According to r²SCAN+rVV10, AlYSr2Te5 in Cmc21, no. 36 has a bulk-to-shear modulus ratio of 1.82, a longitudinal speed of sound of 3.44 km/s, a S-wave velocity V_S of 1.94 km/s, a Debye-averaged speed of sound of 2.16 km/s, a Debye characteristic temperature of 200 K and an amorphous limit of the lattice thermal conductivity of 0.40 W/mK.
According to r²SCAN, Zr2Co3Zn in R-3m (remark: metallic, and in good metals electrons carry most of the heat) has a bulk-to-shear modulus ratio of 2.18, a longitudinal speed of sound of 5.26 km/s, a S-wave velocity V_S of 2.81 km/s, a Debye-averaged speed of sound of 3.14 km/s, a Debye characteristic temperature of 381 K and an amorphous limit of the lattice thermal conductivity of 1.0 W/mK.
According to r²SCAN, ZnPd6Ba2Ge in C2/m, no. 12 (remark: metallic, and in good metals electrons carry most of the heat) has a bulk-to-shear modulus ratio of 2.74, a longitudinal speed of sound of 3.76 km/s, a S-wave velocity V_S of 1.86 km/s, a Debye-averaged speed of sound of 2.09 km/s, a Debye characteristic temperature of 223 K and an amorphous limit of the lattice thermal conductivity of 0.54 W/mK.
According to r²SCAN, Ni4NbMg in F-43m, no. 216 (remark: metallic, and in good metals electrons carry most of the heat) has a bulk-to-shear modulus ratio of 2.09, a longitudinal speed of sound of 6.29 km/s, a S-wave velocity V_S of 3.40 km/s, a Debye-averaged speed of sound of 3.79 km/s, a Debye characteristic temperature of 486 K and an amorphous limit of the lattice thermal conductivity of 1.3 W/mK.
At the r²SCAN level, Zn8AuNi2 in C2/m, no. 12 (remark: metallic, and in good metals electrons carry most of the heat) shows a bulk-to-shear modulus ratio of 3.45, a longitudinal speed of sound of 4.25 km/s, a S-wave velocity V_S of 1.94 km/s, a Debye-averaged speed of sound of 2.19 km/s, a Debye characteristic temperature of 275 K and an amorphous limit of the lattice thermal conductivity of 0.80 W/mK.
Experimentally, PbTiO3 (P4mm) has a Debye temperature of 337 K (polycrystal, calorimetric, specific heat). According to r²SCAN, tetragonal lead titanate in P4mm, no. 99 has a bulk-to-shear modulus ratio of 1.66, a longitudinal speed of sound of 4.16 km/s, a S-wave velocity V_S of 2.40 km/s, a Debye-averaged speed of sound of 2.67 km/s, a Debye characteristic temperature of 336 K and an amorphous limit of the lattice thermal conductivity of 0.89 W/mK.
According to r²SCAN, InAg4Mg3 in P4/mmm, no. 123 (remark: metallic, and in good metals electrons carry most of the heat) has a bulk-to-shear modulus ratio of 2.37, a longitudinal speed of sound of 4.10 km/s, a S-wave velocity V_S of 2.13 km/s, a Debye-averaged speed of sound of 2.38 km/s, a Debye characteristic temperature of 269 K and an amorphous limit of the lattice thermal conductivity of 0.67 W/mK.
According to r²SCAN+rVV10, GdTlTe2 in R-3m, no. 166 has a bulk-to-shear modulus ratio of 1.67, a longitudinal speed of sound of 2.93 km/s, a S-wave velocity V_S of 1.69 km/s, a Debye-averaged speed of sound of 1.88 km/s, a Debye characteristic temperature of 171 K and an amorphous limit of the lattice thermal conductivity of 0.33 W/mK.